Simulation summary

crystal; symmetry; system; functional; result; experimental value
CuFeO2; P63/mmc; spins 90° spiral; WC; total magnetic moment per atom 0.00 μB/atom; CuFeO2 (delafossite, rhombohedral, R-3m): saturation moment per atom = 1.25 μB (powder, in a saturating field, 8 K, pulsed-field magnetization)
Co1 Rh1 Ti1 Tl1; #216; -; DFT-r2SCAN; Θ_D (elastic) 294.4 K; -